At the PET-OMAD-S (machine-learned potential) level, Ag2Ge2O3 (R-3m) (at 6 GPa) shows a lowest optical phonon at the zone centre (negative if imaginary) of -155.4 cm⁻¹. When CdTe (F-43m) is measured, the volume is 34.01 Å³/atom (diffraction). According to r2SCAN, cadmium telluride (CdTe) (P6₃/mmc) has a volume of 28.5 Å³ per atom. According to PBEsol, ordered Sc₀.₈In₀.₂N (C2/m) ((001) plane strained biaxially by +2%, remaining dimensions unchanged) has a hole mass (harmonic mean over directions) of 0.538 m_e, an energy relative to the unstrained cell of 13.17 meV/atom and a mean in-plane stress, positive in tension of 9.039 GPa. According to LDA, cobalt nickel silicide (CoNi₂Si₆) (Cmmm) has a formation energy of -0.55 eV per atom.